Q: What does PW91 give for HfZr3Sn4S16 in P2/m (remark: doubtful: the gap is so narrow that the bands may be inverted)?
A: The hole eff. mass (directional harmonic avg.) is 0.678 mₑ.

Task: estimate the DFT-PBEsol result for tetragonal WRuO₄ in P4̄2₁m.
Answer: average volume per atom 10.7 Å³ per atom

Experiment gives MnBi (P63/mmc) a volume of 24.50 Å³/atom (diffraction).
Q: What does DFT-PBEsol give for hexagonal MnBi in P6₃/mmc?
A: The average volume per atom is 21.8 Å³ per atom.

Q: What does DFT-PBEsol give for trigonal Ga₂NP in P3m1?
A: The DOS within ~0.2 eV of EF is 0.083 states/eV per atom.

Q: What does DFT-PBE give for tetragonal HfZrCrN₃ in I4mm?
A: The average volume per atom is 11.2 Å³ per atom.

Q: What does DFT-PBEsol give for a sulfur-on-chlorine substitution in monoclinic H₆AlO₄Cl in C2/c (substituted fraction x = 1/4)?
A: The lattice parameter a is 8.675 Å, the lattice parameter b is 12.98 Å, the c lattice constant is 5.156 Å, the mean distance between the dopant and its 6 nearest neighbours is 2.209 Å and the relative change in mean atomic volume is -0.156 %.

Q: What does PET-OMat-S (machine-learned potential) give for a sheet of trigonal Mn₂VSbTe₅ in P3m1 (1 monolayer) (remark: doubtful: it includes the strain energy of another functional's geometry)?
A: The E_f is -0.10 eV atom⁻¹.

Task: estimate the DFT (LDA) result for a neutral vacancy on the silicon sublattice in tetragonal Co₂ZrSi₂ in I4/mmm (25-atom simulation cell, with respect to the elemental phases) (remark: doubtful: it includes the strain energy of another functional's geometry).
Answer: ΔEf 4.13 eV

Q: What does DFT-PBE give for a (001) film of Fe (about 10 Å thick, with Co for the outermost Fe)?
A: The electron work function is 4.10 eV.

Task: estimate the DFT-PBEsol result for the (100) surface of Ag3Sb in Pmmn (9.6 Å film).
Answer: electron work function 4.40 eV

Q: What does DFT-PBE give for a gallium-on-cobalt substitution in rhombohedral MoCoAl₁₀ in R3̄ (substituted fraction x = 1/4) (remark: doubtful: it includes the strain energy of another functional's geometry)?
A: The substitution energy E_sub is 1.58 eV.

Q: What does DFT-PBEsol give for rhombohedral PbCdSSe in R3m?
A: The calculated direct band gap is 0.825 eV.

Task: estimate the DFT-PBEsol result for cinnabar-type CdTe.
Answer: lattice parameter a 4.523 Å and c lattice constant 10.26 Å

Task: estimate the DFT-PBEsol result for the (010) surface of Ti2HfCN2 in Imm2 (6.5 Å film).
Answer: DOS within ~0.2 eV of EF 0.308 states/eV per atom

As measured, bulk Sb2Se3 (orthorhombic, Pnma) has a smallest direct gap of 1.17 eV (298 K).
Task: estimate the LDA (VWN) result for a sheet of rhombohedral Sb₂Se₃ in R3̄m (1 monolayer).
Answer: calculated direct band gap 0.858 eV

Q: What does DFT-PBEsol give for monoclinic ordered Hf₀.₄Zr₀.₆N(100) surface in C2/m (t_film = 9.3 Å)?
A: The avg. NN distance rNN is 2.134 Å, the separation of the film's two opposite outermost atomic planes is 7.884 Å and the minimum nearest-neighbour distance is 2.023 Å.

Task: estimate the DFT-PBE result for orthorhombic ordered Zr₀.₅Ti₀.₅Si₂(110) surface in F222 (t_film = 4.3 Å).
Answer: avg. NN distance rNN 2.476 Å, separation of the film's two opposite outermost atomic planes 3.068 Å and minimum nearest-neighbour distance 2.398 Å

Task: estimate the DFT-PBEsol result for the (010) surface of Pb2ZrTiO6 in Amm2 (4.0 Å film).
Answer: surface energy per unit area 1.11 J/m²

Q: What does DFT-PBEsol give for orthorhombic ordered In₀.₅Ga₀.₅Te in I222?
A: The mass density is 6.399 g/cc, the avg. NN distance rNN is 2.862 Å, the lattice parameter a is 6.843 Å, the lattice parameter b is 8.134 Å, the c lattice constant is 8.200 Å and the avg. distance from In to its 4 NNs is 3.109 Å.

Task: estimate the SevenNet-l3i5 (machine-learned potential) result for LaLu3Zr4O14 in R-3m.
Answer: bulk modulus B 163 GPa

As measured, ZnS (F-43m) has a band gap of 3.6 eV (β, 0 K).
Q: What does HSE06@PBE give for zinc blende ZnS?
A: The calculated energy gap is 3.56 eV.

Task: estimate the MACE-MPA-0 (machine-learned potential) result for cubic Se₃S in Im3̄m (remark: doubtful: the cell and its end members may not have kept one structure).
Answer: mixing energy relative to S and Se in the Pm3̄m structure 6.655 meV/atom

Measurements on undoped ScN (Fm-3m) find a band gap of 0.9 eV.
Task: estimate the hybrid DFT (HSE06) result for a neutral Sc vacancy in zinc-blende ScN in F-43m (32-atom cell).
Answer: calculated largest spacing between adjacent energy levels near the Fermi level 1.448 eV, calculated HOMO-LUMO gap 0.861 eV, total magnetic moment per cell 3 μ_B and largest atomic spin magnetic moment 0.456 μ_B

Q: What does SevenNet-0 (machine-learned potential) give for 2H-Si₀.₅Ge₀.₅?
A: The average volume per atom is 22.1 Å³ per atom.

Q: What does r²SCAN+D4 give for monoclinic Ga₂Al₂SiO₈ in C2/m (remark: doubtful)?
A: The hole eff. mass (directional harmonic avg.) is 4.111 mₑ.

Task: estimate the SevenNet-l3i5 (machine-learned potential) result for t-HfO₂(100) surface (t_film = 8.9 Å).
Answer: surface energy per unit area 1.40 J/m²

Task: estimate the DFT-PBEsol result for perovskite LaScO₃(100) surface (t_film = 11.5 Å).
Answer: avg. NN distance rNN 2.111 Å, separation of the film's two opposite outermost atomic planes 10.37 Å and minimum nearest-neighbour distance 1.981 Å

Q: What does DFT (r2SCAN) give for a copper-on-tantalum substitution in cubic Laves phase Be₂Ta (substituted fraction x = 1/8)?
A: The substitution energy E_sub is 0.56 eV.

Q: What does DFT-PBEsol give for a (111) film of Ta (about 10 Å thick, with niobium in place of the outermost tantalum)?
A: The DOS within ~0.2 eV of EF is 1.217 states/eV per atom.

When InSe (layered, R3m) is measured, the electron affinity is 4.45 eV (few layers).
Q: What does PBE+D3(BJ) give for a sheet of monoclinic InSe (3-layer)?
A: The EA is 4.12 eV.

Q: What does r²SCAN+rVV10 give for Ga substituting for Al in Heusler TiRu2Al in Fm-3m (1 in 8) (remark: doubtful)?
A: The DOS within ~0.4 eV of EF is 0.709 states/eV per atom.

Q: What does PET-OMat-S (machine-learned potential) give for trigonal Al₅GaN₆ in P31m?
A: The E_f is -1.31 eV atom⁻¹.